{"compound": "orthorhombic Pd1 Sr1", "space_group": "Cmcm, no. 63", "method": "r2SCAN", "modulus of elasticity in shear [GPa]": 21, "modulus of elasticity [GPa]": 54}
{"compound": "hexagonal Ca1 Si1 Zn1", "space_group": "P63/mmc, no. 194", "method": "r2SCAN", "net magnetization [μB per atom]": 0.00}
{"compound": "dehydrated K-natrolite (K2Al2Si3O10)", "method": "r2SCAN", "net magnetization [μB per atom]": 0.00}
{"compound": "trigonal Ca2 I6 Pb1", "space_group": "P-31m, no. 162", "method": "a fit to the RPA's screening (on r2SCAN's bands)", "range-separation parameter [Å⁻¹]": 1.14}
{"compound": "orthorhombic I1 Te1 Y1", "space_group": "Pmmn, no. 59", "method": "rev-vdW-DF2", "E_f [eV atom⁻¹]": -1.44}
{"compound": "trigonal In2 Rh2 Sn1", "space_group": "P3m1, no. 156", "method": "r2SCAN", "cell volume per atom [Å3/atom]": 19.2}
{"compound": "trigonal F6 Hf1 Rb2", "space_group": "P-3m1, no. 164", "experimental value": "volume 17.43 Å³/atom (diffraction)", "method": "r2SCAN", "cell volume per atom [Å3/atom]": 17.1}
{"compound": "hexagonal Au1 Sc1 Si1", "space_group": "P-6m2, no. 187", "method": "PBE", "calculated Eg [eV]": 0.00}
{"compound": "Y2Ni2I", "space_group": "P63/mmc", "method": "r2SCAN", "E_f [eV atom⁻¹]": -0.72}
{"compound": "tetragonal Li1 Os1 P1 (001) surface", "space_group": "P4/nmm, no. 129", "method": "r2SCAN+rVV10", "work function φ [eV]": 2.68}
{"compound": "orthorhombic ordered Mg0.5Zn0.5F2", "space_group": "Cmmm, no. 65", "method": "r2SCAN", "density ρ [g/cm3]": 4.09, "energy relative to competing phases [meV/atom]": 2, "atomization energy per atom [eV atom⁻¹]": 4.33}
{"compound": "trigonal Mg3 Zr1", "space_group": "P-3m1, no. 164", "method": "r2SCAN", "net magnetization [μB per atom]": 0.00}